Calculated properties

According to GW (G0W0 from PBEsol), Cu2InGaO4 (P-3m1) (+2.4% biaxial strain in the (0001) plane) has a calculated E_gap of 1.35 eV.
At the PBE0@PBE level, trigonal ordered Ga0.375Al0.625As (P3m1) ((11-20) biaxial strain, ε = +1.2%) shows a calculated E_gap of 2.21 eV.
According to r²SCAN, MoSeTe (P-6m2) (+1.5% biaxial strain in the (0001) plane) has a calculated E_gap of 0.37 eV.
According to PBE, cubic LaS (Fm-3m) (with the lattice vectors of LuS) has a calculated E_gap of 0.00 eV.
According to PBEsol, rhombohedral ordered In0.5Ga1.5O3 (R3) (ε_biax = +3% in the (0001) plane, all other strains zero) has a calculated E_gap of 1.77 eV. In the lab, In0.5Ga1.5O3 (alloy) shows a band gap of 4.55 eV (PLD film).
According to HSE06@PBE, rhombohedral ordered K0.5Li0.5NbS3 (R32) (remark: doubtful: the gap is so narrow that the bands may be crossed or inverted) has a calculated E_gap of 0.03 eV.
According to PBE0@PBE, rhombohedral ordered Mg0.5Zn0.5O (R3m) ((0001) biaxial strain, ε = +2.4%) has a calculated E_gap of 4.09 eV. In the lab, Mg0.5Zn0.5O (alloy, P63mc) shows a band gap of 4.5 eV (film).
According to r²SCAN, rhombohedral Hf2Zr2C3N (R-3m) (ε_biax = +2.4% in the (0001) plane, all other strains zero) has a calculated E_gap of 0.00 eV.
At the r2SCAN+rVV10 level, alpha-Ag3VO4 shows a calculated E_gap of 1.11 eV.
According to GLLB-SC, triclinic Mg3Cd2ZnSe6 (P1) (P1 ordering, 60% unlike pairs) has a calculated E_gap of 2.94 eV.
According to B3LYP, tetragonal Pb3ZrTi2O9 (P4mm) ((001) biaxial strain, ε = +1.5%) has a calculated E_gap of 3.37 eV.
At the GW (G0W0 from PBE) level, zinc-blende SiGe (F-43m) (-2.25% biaxial strain in the (001) plane) shows a calculated E_gap of 0.77 eV. Experiment gives Si0.5Ge0.5 (alloy, amorphous) an optical gap of 1.45 eV (film, hydrogenated a-Si,Ge:H, about 50 at.% Ge, glow discharge, Tauc plot).
According to PBE, monoclinic Y2Sc3N5 (C2/m) has a calculated E_gap of 0.00 eV.
According to r²SCAN, orthorhombic NaTiSSe (Pmm2) has a calculated E_gap of 0.00 eV.
According to PBEsol, tetragonal PbZnSnSe4 (I-4) (ε_[001] = +1%, uniaxial) has a calculated E_gap of 0.54 eV.
According to PBE, monoclinic YAlO3 (Cm) has a calculated E_gap of 2.36 eV.